VSSe, isolated sheet; PBE; N(E) within ~0.2 eV of E_F 0.580 states/eV per atom; DOS spin polarization near E_F -5.17 %; highest spin moment of any atom 0.473 μ_B
K4PbCTe [R3m, rhombohedral]; PET-OMat-S+D3(BJ) (machine-learned potential); volume per atom 40.1 A^3/atom
K3InCl6 [Fm-3m]; LDA; volume per atom 28.9 A^3/atom; vs experiment: K3InCl6 (P21/c): volume = 27.65 Å³/atom (295 K, diffraction)
HfWSiGe [Pmmm, orthorhombic]; MACE-MPA-0 (machine-learned potential); volume per atom 16.4 A^3/atom
rutile SnO2 [P42/mnm], +1% biaxial strain in the (001) plane; SevenNet-l3i5 (machine-learned potential); lowest zone-centre optic mode frequency (negative when imaginary) 120.4 1/cm
SnZrSe4 [I-4, tetragonal], +1% (001) biaxial strain; r²SCAN; ε_zz (z normal to the (001) plane) -1.092 %
La3LuO6 [R-3]; SCAN (remark: doubtful); m_h* (harmonic average over directions) 2.342 m_e
NaI [Fm-3m, cubic]; PBEsol; volume per atom 32.7 A^3/atom; vs experiment: volume = 33.90 Å³/atom (diffraction)
GaTe, isolated sheet; HSE06; computed band gap E_g 2.17 eV
PbHgSe2, isolated sheet, biaxial in-plane strain ε = -1.5%; r²SCAN; computed band gap E_g 0.69 eV
BaPbSn2O6 [P4/nbm, tetragonal]; HSE06@PBE; computed band gap E_g 2.29 eV
Ga7AlSb8 [P-4m2, tetragonal]; HSE06@PBE; computed band gap E_g 0.84 eV
AuTe2I [Pmma, orthorhombic], -3% (001) biaxial strain; PBEsol; strain energy E_s 10.76 meV/atom; ⟨σ_∥⟩ (tension positive) -1.883 GPa
CeTe [Fm-3m], +1.5% biaxial strain in the (001) plane, other dimensions held; PBEsol; total magnetic moment per atom 0.49 μB/atom
matlockite-type BiOI; r2SCAN+rVV10 (remark: doubtful); m_h* (harmonic average over directions) 0.629 m_e
Er4NiCd [F-43m, cubic]; PBE; unit cell dimension a 13.36 Å; vs experiment: a = 13.333 Å (Guinier powder X-ray diffraction)